DFT results

[r2SCAN+D3(BJ)] C14H12N2O4 (space group P-1, #2): lattice constant b = 8.804 Å, lattice constant c = 9.610 Å, density = 1.543 g/cm³, mean distance to the nearest neighbour = 1.133 Å, shortest distance from H to its first shell of neighbours = 1.062 Å, longest distance from H to its first shell of neighbours = 1.085 Å; vs expt.: a = 3.875, b = 8.906, c = 10.016 Å (on the paper's own axes)
[r2SCAN meta-GGA] Ag3InGa2Se6 (space group C2/m), +4.5% uniaxial strain along [100] (remark: doubtful: the cells may differ in a second way, such as a distortion that only some of them made, so their differences needn't come from the stated change): lattice constant b = 11.34 Å, lattice constant c = 6.845 Å, mean distance to the nearest neighbour = 2.616 Å, shortest distance from Ag to its first shell of neighbours = 2.625 Å, longest distance from Ag to its first shell of neighbours = 3.030 Å, mean transverse strain = -0.924 %
[r2SCAN meta-GGA] CuAuPtSc (space group Pmmm, #47): lattice constant b = 3.949 Å, density = 13.02 g/cm³, mean distance to the nearest neighbour = 2.774 Å, shortest distance from Cu to its first shell of neighbours = 2.774 Å, longest distance from Cu to its first shell of neighbours = 2.864 Å
[r2SCAN+D3(BJ)] C2H9N4O4As (space group Cc, #9), at 1 GPa (remark: doubtful: two programs disagree under rVV10): lattice constant b = 6.556 Å, lattice constant c = 16.03 Å, change in volume = -4.984 %
[rev-vdW-DF2] Se (space group P21, #4): lattice constant b = 6.363 Å, density = 4.851 g/cm³, mean distance to the nearest neighbour = 2.409 Å, β of the conventional cell = 90.97 °; vs expt.: Se (hexagonal (metallic), P3121): density 4.79 g/cm³
[r2SCAN meta-GGA] MgZrPd2 (space group Cmmm) (remark: doubtful): lattice constant b = 13.57 Å, lattice constant c = 3.051 Å